DFT results

According to GGA-PBEsol, α′-FeCo has a total magnetic moment per atom of 2.2 Bohr magnetons per atom. As measured, it has a saturation moment per atom of 2.5 μB (ordered CsCl type, 298 K, atomically ordered, approximate value).
At the PW91 level, PtNi4 [R-3m, #166] (+2% biaxial strain in the (0001) plane) shows a total magnetic moment per atom of 0.6 Bohr magnetons per atom.
According to GGA-PBEsol, bcc elemental iron (+1.2% uniaxial strain along [001]) has a total magnetic moment per atom of 2.1 Bohr magnetons per atom. As measured, unstrained Fe (Im-3m) has a saturation moment per atom of 2.22 μB (bulk).
According to revPBE, FeGeSi [Fmmm, #69] (+3% biaxial strain in the (001) plane) has a total magnetic moment per atom of 0.0 Bohr magnetons per atom.
At the GGA-PBE level, Mn4AuZn3 [P4/mmm, #123] (+0.5% uniaxial strain along [100]) shows a total magnetic moment per atom of 1.7 Bohr magnetons per atom.
At the vdW-DF-C09 level, VNiSi [P-62m] (remark: not the ground state) shows a total magnetic moment per atom of 0.2 Bohr magnetons per atom.
At the GGA-PBEsol level, TbCuIn [P-62m, #189] (-2.25% biaxial strain in the (0001) plane, other dimensions held) shows a total magnetic moment per atom of 2.0 Bohr magnetons per atom.
At the GGA-PBE level, zinc-blende manganese monotelluride (at 3 GPa) shows a total magnetic moment per atom of 2.4 Bohr magnetons per atom.
At the PBE+U level, AgCuCo2F6 [P2_1/m, #11] shows a total magnetic moment per atom of 0.0 Bohr magnetons per atom.
According to RPBE, Fe2CoPd [P4/mmm] (-3.6% biaxial strain in the (001) plane) has a total magnetic moment per atom of 1.9 Bohr magnetons per atom.
According to LAK, rutile-type nickel difluoride (-2.4% biaxial strain in the (001) plane) has a total magnetic moment per atom of 0.0 Bohr magnetons per atom.
At the BLYP level, PtCo2NiB2 [Cm, #8] (on the lattice of MnCo2NiB2) shows a total magnetic moment per atom of 0.1 Bohr magnetons per atom.
According to GGA-PBE, Cr2PAs [P-6m2] has a total magnetic moment per atom of 1.1 Bohr magnetons per atom.
According to GGA-PBE, CrTaC2 [P4/mmm, #123] (on the lattice of VTaC2) has a total magnetic moment per atom of 0.6 Bohr magnetons per atom.
At the GGA-PBE level, MnMo3P4 [P-6m2, #187] (at 5 GPa) shows a total magnetic moment per atom of 0.1 Bohr magnetons per atom.
At the LDA level, MnCoB2 [Amm2] shows a total magnetic moment per atom of 0.3 Bohr magnetons per atom. Experimentally, Co0.5Mn0.5B (alloy, Pnma) has a saturation moment per atom of 0.4245 μB (VSM).
According to HSE03, half-Heusler HoNiSb has a total magnetic moment per atom of 1.2 Bohr magnetons per atom.
According to GGA-PBE, Mo4FeCoB4 [P4/m] (+1% biaxial strain in the (110) plane) has a total magnetic moment per atom of 0.2 Bohr magnetons per atom.
At the r²SCAN level, Ca2RuMnO6 [P2_1/c, #14] shows a total magnetic moment per atom of 0.1 Bohr magnetons per atom.
According to GGA-PBEsol, MgCoAu [Amm2, #38] (at 2.5 GPa) has a total magnetic moment per atom of 0.5 Bohr magnetons per atom.
At the GGA-PBE level, PtFe [Pm-3m] (on the lattice of NiFe) shows a total magnetic moment per atom of 1.5 Bohr magnetons per atom. As measured, unstrained PtFe (P4/mmm) has a saturation moment per atom of 1.7 μB (magnetization).
At the r²SCAN level, Cs2Fe2Ta4O13 [C2/m] shows a total magnetic moment per atom of 0.4 Bohr magnetons per atom.
According to GGA-PBE, Ag7MnAs4 [P-42m] has a total magnetic moment per atom of 0.2 Bohr magnetons per atom.
At the r²SCAN level, Fe2Ge2O7 [C2/m, #12] shows a total magnetic moment per atom of 0.0 Bohr magnetons per atom.
According to GGA-PBE, Mn3Ni3SbP2 [P-6] (+2.4% biaxial strain in the (0001) plane, other dimensions held) has a total magnetic moment per atom of 0.9 Bohr magnetons per atom.
At the GGA-PBE level, MnFe2Pt [Pmm2, #25] (-3% uniaxial strain along [010]) shows a total magnetic moment per atom of 2.3 Bohr magnetons per atom.
According to LDA, NdGeSi [Imma] (-4.5% biaxial strain in the (001) plane, other dimensions held) has a total magnetic moment per atom of 1.1 Bohr magnetons per atom.
According to GGA-PBE, ordered MnCd0.5Zn0.5O2 [P4/mmm, #123] (remark: not the ground state) has a total magnetic moment per atom of 1.2 Bohr magnetons per atom.
According to LAK, MnAs [Pnma] has a total magnetic moment per atom of 1.2 Bohr magnetons per atom. Experimentally, MnAs (NiAs type, P63/mmc) has a saturation moment per atom of 1.7 μB.
At the LDA level, KFeHf2O6 [Amm2, #38] shows a total magnetic moment per atom of 0.5 Bohr magnetons per atom.
According to r²SCAN, NaAg2MnF6 [P2_1/c, #14] has a total magnetic moment per atom of 0.4 Bohr magnetons per atom.
At the GGA-PBE level, Cr3Mn3As2 [C2] shows a total magnetic moment per atom of 0.2 Bohr magnetons per atom.